According to PBEsol ΔSCF, scaled to measurement, KGd<sub>3</sub>O<sub>2</sub>NI<sub>3</sub> (No. 12) (site: Gd3) has an est. first 4f-to-5d transition energy of Ce(III) in absorption of 2.72 eV. At the r2SCAN meta-GGA level, SrAu<sub>4</sub>Zn<sub>2</sub> (No. 139) shows an atomic volume of 19.1 A^3/atom. At the PBE0 level, OsC3O3Cl2 (P31) shows a ΔE<sub>f</sub> of -0.84 eV atom⁻¹. At the DFT (PBEsol) level, the (01-14) surface of Co3Ir2Ga4Al2 (P-3m1) (no spin) shows a vacuum work function of 4.76 eV. At the r2SCAN meta-GGA level, La<sub>3</sub>Ga<sub>3</sub>Al<sub>2</sub>O<sub>12</sub> (No. 230) shows a net spin moment of 0.00 Bohr magnetons per atom. At the r2SCAN meta-GGA level, cadmium pyroniobate (Cd<sub>2</sub>Nb<sub>2</sub>O<sub>7</sub>) (No. 122) shows an atomic volume of 12.8 A^3/atom. In the lab, Cd2Nb2O7 (Fd-3m) shows a volume of 12.67 Å³/atom (diffraction). At the r²SCAN+rVV10 level, lithium aluminum disulfide (LiAlS<sub>2</sub>) (No. 166) shows a mass per unit volume of 2.59 g/cm^3, a ΔE vs. competing phases of 48 meV atom⁻¹ and an E<sub>coh</sub> of 4.30 eV atom⁻¹. According to r²SCAN+rVV10, Ba<sub>3</sub>O<sub>2</sub>Te (No. 71) has a net spin moment of 0.00 Bohr magnetons per atom. According to HSE06 hybrid DFT, Mg<sub>17</sub>RuMo<sub>6</sub>O<sub>36</sub> (No. 1) has an atomic volume of 10.4 A^3/atom. At the r²SCAN+rVV10 level, NaCaMgZrCo<sub>3</sub>Si<sub>3</sub> (No. 129) shows a mass per unit volume of 4.02 g/cm^3, a ΔE vs. competing phases of 24 meV atom⁻¹, an E<sub>coh</sub> of 4.57 eV atom⁻¹ and an electronic density of states at the Fermi level N(E<sub>F</sub>) of 0.43 per eV per atom. At the r²SCAN+rVV10 level, In<sub>2</sub>SbP (No. 122) shows an atomic volume of 29.7 A^3/atom. At the r2SCAN meta-GGA level, Ni<sub>9</sub>Al<sub>6</sub>Si<sub>10</sub> (No. 44) shows an atomic volume of 13.1 A^3/atom. According to HSE06+D3, ilmenite-type TiSnO<sub>3</sub> has an atomic volume of 14.6 A^3/atom. According to HSE06 hybrid DFT, LiAs<sub>3</sub>O<sub>8</sub> (No. 12) has a computed E<sub>gap</sub> of 2.76 eV. At the r²SCAN+U level, FeAl<sub>12</sub>Mo<sub>11</sub>O<sub>36</sub> (No. 8) shows a computed E<sub>gap</sub> of 1.29 eV. According to r²SCAN+rVV10, thallium tantalum selenide (Tl<sub>3</sub>TaSe<sub>4</sub>) (No. 217) has a ΔE<sub>f</sub> of -0.68 eV atom⁻¹.